PET-OMAD-S (machine-learned potential) gives Cu2InBS4 (space group I-4) a volume per atom of 17 Å³ per atom.

optPBE-vdW predicts that MgTi2Ir (space group Fm-3m) has a volume per atom of 16 Å³ per atom.

hybrid DFT (HSE06) gives FeCr3Mo2 (space group R-3m) (uniaxially strained by -1.5% along [11-20]) a volume per atom of 12 Å³ per atom.

rVV10 gives HfTi2Te6 (space group P-31m) (-1% biaxial strain in the (0001) plane) a volume per atom of 29 Å³ per atom.

DFT (r2SCAN) gives GaAu2Nb (space group Cmmm) a volume per atom of 17 Å³ per atom.

DFT (PBEsol) gives Ca2HgZnSe4 (space group R3m) a volume per atom of 30 Å³ per atom.

DFT (PBEsol) predicts that GaIn2NaI4 (space group P2/m) has a volume per atom of 36 Å³ per atom.

hybrid DFT (HSE06) predicts that MgCd2ZnTe4 (space group Cm) has a volume per atom of 33 Å³ per atom.

r²SCAN+D3(BJ) predicts that orthorhombic CuGeO3 (space group Pmma) (remark: not the ground state) has a volume per atom of 12 Å³ per atom. As measured, it has a volume of 11.95 Å³/atom (diffraction).

MACE-MPA-0 (machine-learned potential) gives Ni4TaHfSi4 (space group Cmmm) a volume per atom of 13 Å³ per atom.

SevenNet-0 (machine-learned potential) gives GaNaSSe (space group I2_12_12_1) a volume per atom of 25 Å³ per atom.

rev-vdW-DF2 gives PbLi2Cl4 (space group C2/m) a volume per atom of 26 Å³ per atom.

PET-OMat-S (machine-learned potential) gives ZnSnBi2 (space group I-42d) a volume per atom of 36 Å³ per atom.

optB88-vdW predicts that Ni2PdS4 (space group Cmmm) (at 12 GPa) has a volume per atom of 14 Å³ per atom.

HISS gives AlB2 (space group P6/mmm) a volume per atom of 8 Å³ per atom.

MACE-MPA-0 (machine-learned potential) gives NbVO5 (space group Ama2) a volume per atom of 21 Å³ per atom.